Calculated properties

compound & space group & case & theory & remark & longitudinal speed of sound in a polycrystal [km/s] & transverse speed of sound in a polycrystal [km/s] & elastic Debye temperature [K] & experimental value \\
\hline
cubic cesium tin bromide & #221 & - & LDA & - & 3.129 & 1.511 & 152.9 & - \\
B2 RhAl & Pm-3m & - & PET-OMat-S (machine-learned potential) & - & 6.260 & 3.404 & 474.7 & - \\
cesium sodium yttrium chloride (Cs2NaYCl6) & #225 & - & PET-MAD-S 1.6 (machine-learned potential) & - & 3.450 & 1.995 & 209.8 & - \\
tetragonal tin monophosphide & - & - & PBEsol & - & 4.611 & 2.653 & 314.7 & - \\
GaAl2As3 & I-4m2 & - & PBE & - & 5.416 & 3.159 & 361.3 & - \\
tantalum carbide (TaC) & #216 & - & PET-OMat-S (machine-learned potential) & - & 5.116 & 2.260 & 314.1 & TaC (NaCl type, Fm-3m): Debye temperature = 572 K (from elastic constants) \\
SrPbO3 & Pm-3m & - & PBE & - & 4.965 & 2.812 & 370.9 & - \\
lead selenide (PbSe) & #225 & constrained to the BaSe lattice & PET-OMAD-S (machine-learned potential) & - & 2.297 & 1.483 & 147.7 & unstrained PbSe (NaCl type, Fm-3m): longitudinal speed of sound = 3220 m/s, transverse speed of sound = 1760 m/s; unstrained PbSe (cubic, Fm-3m): Debye temperature = 138 K (single crystal) \\
rock-salt SnS & Fm-3m & - & PBE & - & 4.438 & 2.572 & 289.5 & SnS (Pnma): longitudinal speed of sound = 3715 m/s, or 3.715 km/s (ultrasonic pulse echo), transverse speed of sound = 1701 m/s (ultrasonic pulse echo); SnS (phase not stated): Debye temperature = 270 K (80 K) \\
rock-salt potassium iodide & - & - & r2SCAN & doubtful & 2.640 & 1.467 & 137.6 & longitudinal speed of sound = 2.496 km/s (NaCl structure, polycrystal, derived from elastic constants and density, VRH average), transverse speed of sound = 1.387 km/s (rock salt, single crystal, 298 K, Hill average of single-crystal constants, ultrasonic pulse), Debye temperature = 130.8 K (NaCl structure, from elastic constants, near 0 K) \\
Al3As2Sb & #20 & - & SevenNet-l3i5 (machine-learned potential) & - & 5.043 & 2.640 & 296.3 & - \\
tungsten phosphide (WP) & #194 & - & PBEsol & - & 6.150 & 3.588 & 488.7 & WP (Pnma): Debye temperature = 472 K (single crystal, calorimetric, low-temperature specific heat) \\